Computed values

Crystal; Symmetry; System; Functional; Remark; Result; expt.
ordered Sn0.25Ge0.75Te; Pm, monoclinic; -3% biaxial strain in the (001) plane; DFT (LDA); -; calculated band gap 0.0 eV; -
ordered PtSe0.25S1.75; -; free-standing 2D crystal, +2% biaxial strain in its plane; DFT-PBEsol; doubtful; electron affinity 4.8 eV; -
cubic indium digermanate; -; -; DFT (r2SCAN); -; volume 11 Å³ per atom; In2Ge2O7 (C2/m): volume 12.54 Å³/atom (diffraction)
Ge4NbSc; I422, tetragonal; -; DFT-PBEsol; -; volume 18 Å³ per atom; -
TiFe; Pm-3m; -; PET-OMat-S (machine-learned potential); -; "shear modulus (Hill average) 93.75 GPa; Young's modulus (Hill average) 240.3 GPa; elastic constant C11 347.1 GPa; elastic constant C12 101.3 GPa; elastic constant C44 78.12 GPa; Poisson's ratio (Hill average) 0.281"; C11 310 GPa (B2 (CsCl type), ultrasonic resonance and velocity), C12 86 GPa (B2 (CsCl type), ultrasonic resonance and velocity), C44 74.9 GPa (B2 (CsCl type), ultrasonic resonance and velocity)
ZrCo6Ge6; P6/mmm; +2% biaxial strain in the (0001) plane; DFT-PBEsol; -; density of states within about 0.4 eV of the Fermi level 0.803 states/eV per atom; -
Ge2N8Si3Sn; Pm, monoclinic; at 10 GPa; DFT (r2SCAN); -; volume 11 Å³ per atom; -
HfO6Pb2Zr; P4/mmm, tetragonal; -; DFT-PBEsol; -; volume 14 Å³ per atom; -
NiSi4Ti2W; Pm, monoclinic; -1.2% biaxial strain in the (001) plane; DFT-PBEsol; -; volume 14 Å³ per atom; -
MnTe2Zn; P-3m1, trigonal; -; DFT-PBEsol; -; "density of states within about 0.2 eV of the Fermi level 0.579 states/eV per atom; mean Fermi velocity 4.215 10⁵ m/s; spin polarisation near the Fermi level 0.76 %; largest spin moment on one atom 3.841 μB"; -
ordered Cd0.5Zn0.5O; P-4m2, tetragonal; -; r²SCAN+D3(BJ)-ATM; -; volume 14 Å³ per atom; -
Ac2SnZn; Fm-3m, cubic; +1% biaxial strain in the (001) plane, other dimensions held; rSCAN; -; "density of states within about 0.2 eV of the Fermi level 0.816 states/eV per atom; mean Fermi velocity 3.954 10⁵ m/s"; -
AlCuIr; P3m1, trigonal; -; PET-OMat-S (machine-learned potential); -; bulk modulus 169 GPa; -
BrGaS; Pmmn, orthorhombic; -; rev-vdW-DF2; -; volume 23 Å³ per atom; -
Ga3InN6Sc2; Pm, monoclinic; +0.75% biaxial strain in the (010) plane; DFT-PBEsol; -; mean electron effective mass 0.22 electron masses; -
C2HfTa; R-3m, rhombohedral; -; DFT-PBEsol; without LO-TO splitting; highest zone-center phonon frequency 711 cm⁻¹; -
As2Ga5PSb2; R3m, rhombohedral; at 4.5 GPa; DFT-PBE; -; change in volume -6.702 %; -
ordered In0.5Al0.5P; P-4m2, tetragonal; -0.5% biaxial strain in the (001) plane; DFT-PBE; -; calculated band gap 1.6 eV; In0.5Al0.5P (alloy, F-43m): smallest direct gap 2.61 eV (film, 6e+17 carriers per cm³, p-type cladding layer in laser structure, photoreflectance)
BaH6Pb; R-3m, rhombohedral; -; WC; doubtful; density of states within about 0.2 eV of the Fermi level 0.031 states/eV per atom; -
BaZrO3; P4mm; on the lattice of PbZrO3; DFT (r2SCAN); -; calculated smallest direct gap 3.900 eV; unstrained BaZrO3 (cubic perovskite, Pm-3m): smallest direct gap 4.89 eV (UV-visible transmittance)
S5SeW3; Cm, monoclinic; +3% biaxial strain in the (001) plane; PBE+D3(BJ); -; volume 19 Å³ per atom; -
Eu7Si4Ta; Pmn2_1, orthorhombic; -; PBE+U; -; largest spin moment on one atom 6.850 μB; -
ordered AlAs0.25P0.75; P-43m, cubic; -; DFT-PBE; -; "lattice constant a 5.561 Å; density 2.663 g/cm³; mean distance to the nearest neighbour 2.401 Å"; -
BaSrTi2O6 (BST 50/50); Cm, monoclinic; -1% biaxial strain in the (001) plane; DFT-PBEsol; without LO-TO splitting; highest zone-center phonon frequency 761 cm⁻¹; -